{"formula": "tetragonal Na3PS4", "sg": "P-421c", "xc": "GGA-PBEsol", "formation energy [eV/atom]": -0.91}
{"formula": "ScAu", "sg": "Pm-3m", "xc": "r2SCAN+rVV10, corrected for spin-orbit coupling", "formation energy [eV/atom]": -0.88, "measured": "formation enthalpy = -152 kJ/mol"}
{"formula": "YRh2", "sg": "Fd-3m", "xc": "HSEsol", "formation energy [eV/atom]": -0.86, "measured": "formation enthalpy = -196 kJ/mol, or -0.678 eV per atom (by direct-synthesis calorimetry)"}
{"formula": "gallium monophosphide", "xc": "GGA-PBEsol", "formation energy [eV/atom]": -0.40, "measured": "formation enthalpy = -102 kJ/mol (cubic)"}
{"formula": "thenardite-type cadmium orthosilicate", "xc": "rev-vdW-DF2", "formation energy [eV/atom]": -1.95}
{"formula": "Fe3Al2Si3O12", "sg": "Ia-3d", "xc": "r2SCAN+U", "formation energy [eV/atom]": -2.71, "measured": "formation enthalpy = -5265.5 kJ/mol (almandine, 298.15 K)"}
{"formula": "CsCuZrS3", "sg": "Cmcm", "xc": "r²SCAN", "formation energy [eV/atom]": -1.51}
{"formula": "rock-salt MgS", "sg": "Fm-3m", "xc": "r2SCANh", "formation energy [eV/atom]": -1.71, "measured": "formation enthalpy = -348 kJ/mol (niningerite, 298.15 K)"}